formula; symmetry; case; functional; result; measured
lutetium bismuthide (LuBi); Pm-3m, No. 221; -; LDA; E_form -0.52 eV atom⁻¹; -
ordered Cs0.5Na2.5As; Immm, No. 71; -; r²SCAN; average electron effective mass 0.11 mₑ; -
FrCsPtH2; P4/nmm; -; PBEsol; E_form -0.27 eV atom⁻¹; -
Al6 O12 Pb4 Te1; I-43m, No. 217; -; PBEsol; average volume per atom 18.2 A^3/atom; -
CaZrPI; R3m; -; PBEsol; average volume per atom 24.5 A^3/atom; -
calcium sulfate (CaSO4); I4_1/a, No. 88; -; PBEsol; theoretical direct gap Eg,dir 6.140 eV; -
C5H5NO; P41212; at 2 GPa; rVV10; directionally averaged hole effective mass (harmonic mean) 2.891 mₑ; -
rock-salt cadmium sulfide; Fm-3m, No. 225; (110) plane strained biaxially by -1.5%; HSE06; "theoretical direct gap Eg,dir 2.716 eV; E_strain 4.423 meV per atom; avg. in-plane stress (+ = tension) -2.156 GPa"; unstrained CdS (P63mc): band gap = 2.58 eV (at 1.3 K)
Al1 C1 N1 Nb1; P-6m2, No. 187; -; vdW-DF3-opt2; average volume per atom 10.0 A^3/atom; -
Ca2 La1 Na1 Se4; Cmmm, No. 65; -; PET-OMAD-S (machine-learned potential); "arithmetic mean of the Voigt and Reuss shear moduli 22.19 GPa; Young's modulus E in the Hill approximation 56.56 GPa; Hill-averaged Poisson ratio 0.275; longitudinal wave velocity of the polycrystalline aggregate 4.042 km/s; polycrystalline transverse sound velocity 2.252 km/s; θD from elastic constants 250.5 K"; -
La1 Lu1 P2; R-3m, No. 166; -; MACE-MPA-0 (machine-learned potential); average volume per atom 24.1 A^3/atom; -
BaTiO3; P63/mmc; -; WC; theoretical direct gap Eg,dir 1.695 eV; BaTiO3 (tetragonal, P4mm): smallest direct gap = 3.05 eV (single crystal, 298 K, from k^2 extrapolation, optical absorption edge)